Q: What does PBEsol give for a Ga₂AlAs₃(112̄0) slab [No. 156] (10.1 Å film)?
A: The electron affinity is 4.41 eV.

Task: estimate the PBE result for La2YScO6 [R3].
Answer: density 5.660 g/cm³, mean distance to the nearest neighbour 2.200 Å, lattice constant a 5.910 Å, lattice constant c 14.77 Å, mean distance from Y to its 6 nearest neighbours 2.268 Å and mean distance from La to its 6 nearest neighbours 2.488 Å

Task: estimate the PBE result for a beta-Ge₃N₄(0001) slab [No. 176] (4.7 Å film).
Answer: mean distance to the nearest neighbour 1.816 Å, distance between the film's outermost nuclei 3.854 Å and shortest distance between two atoms 1.762 Å

Q: What does PBE give for ordered Mg₀.₅Cd₀.₅Se [No. 160]?
A: The formation energy is -0.94 eV/atom.

Task: estimate the revPBE result for a TiNi₂AuZn₂(110) slab [No. 99] (4.2 Å film).
Answer: density of states within about 0.2 eV of the Fermi level 0.740 states/eV per atom

Q: What does rev-vdW-DF2 give for a two-dimensional (2D) nanosheet of ordered In₀.₂₅Ga₀.₇₅Se [No. 8] (1 layer)?
A: The calculated smallest direct gap is 1.805 eV.

Task: estimate the PBEsol result for a (010)-oriented film of ordered TiSi₀.₅Ge₀.₅ (about 7 Å thick (on the ordered crystal's own axes), with Pt for the outermost Ge).
Answer: calculated band gap 0.00 eV

Task: estimate the r²SCAN+rVV10 result for MgCdPb₂O₄ [No. 107].
Answer: hole mass (harmonic mean over directions) 1.097 m_e

Q: What does r2SCAN give for TiTa₂NbO₈ [No. 44] (remark: doubtful)?
A: The net magnetic moment is 0.16 μB/atom.

Q: What does optB88-vdW give for a neutral vacancy on the Sn sublattice (VSn) in ordered Si₀.₅Ge₀.₂₅Sn₀.₂₅ [No. 156] (36-atom cell)?
A: The density of states within about 0.4 eV of the Fermi level is 0.196 states/eV per atom.

Q: What does PET-OMat-S (machine-learned potential) give for a neutral S vacancy (3-fold site) in WS3 [Imma] (32-atom cell, S-rich)?
A: The formation energy is 1.30 eV.

As measured, bulk GeO2 (hexagonal, quartz type, P3121) has a band gap of 6.6 eV.
Task: estimate the PBE0@PBE result for a hexagonal GeO₂(0001) slab (7.6 Å film).
Answer: calculated band gap 5.35 eV

Q: What does PBE give for HfNbCrN3 [P3m1]?
A: The lattice constant a is 3.168 Å, the lattice constant c is 7.323 Å, the density is 9.534 g/cm³, the mean distance to the nearest neighbour is 2.105 Å and the shortest distance between two atoms is 1.916 Å.

Measurements on ThPb (I41/amd) find a volume of 29.15 Å³/atom (diffraction).
Q: What does r2SCAN give for ThPb [R-3m]?
A: The volume is 30.4 Å³/atom.

Q: What does r2SCAN give for Cu replacing Au (CuAu) in β-Ti₃Au (1 in 8)?
A: The lattice constant a is 5.076 Å, the mean distance from the doped site to its 12 nearest neighbours is 2.815 Å and the change in volume per atom is -0.715 %.

Task: estimate the r2SCAN result for Sn₂Pb₆Se₅Te₂S [No. 6] (remark: doubtful: it includes the strain energy of another functional's geometry).
Answer: formation energy -0.54 eV/atom

Q: What does r2SCAN give for the (001) surface of rock-salt YSe [Fm-3m] (8.5 Å film)?
A: The work function is 2.42 eV.

Q: What does SevenNet-l3i5 (machine-learned potential) give for Ge replacing N (GeN) in c-Hf₃N₄ (1 in 16)?
A: The substitution energy is 5.38 eV.

Task: estimate the PW91 result for GaAl2B2N5 [Cm] (remark: doubtful: it includes the strain energy of another functional's geometry).
Answer: formation energy -1.12 eV/atom

Q: What does r2SCAN give for an ordered Ge₀.₅Si₀.₅O₂(001) slab [No. 5] (19.0 Å film)?
A: The electron affinity is 4.76 eV.

Q: What does r2SCAN give for a PtCu(100) slab [No. 12] (14.6 Å film)?
A: The work function is 4.76 eV.

Task: estimate the PBEsol result for a neutral vacancy on the Mo sublattice (VMo) (next to 1 Ge and 9 Si) in Mo₃GeSi₅ [No. 42] (27-atom cell, from the pure elements).
Answer: formation energy 3.86 eV

Task: estimate the PBEsol result for a TiCu(110) slab [No. 123] (9.3 Å film).
Answer: density of states within about 0.2 eV of the Fermi level 1.387 states/eV per atom

Q: What does PBEsol give for a neutral Al-on-Eu antisite in EuAl2 [Fd-3m] (24-atom cell)?
A: The mean outward shift of the defect site's first shell of neighbours is -0.020 Å and the largest shift of a host atom is 0.132 Å.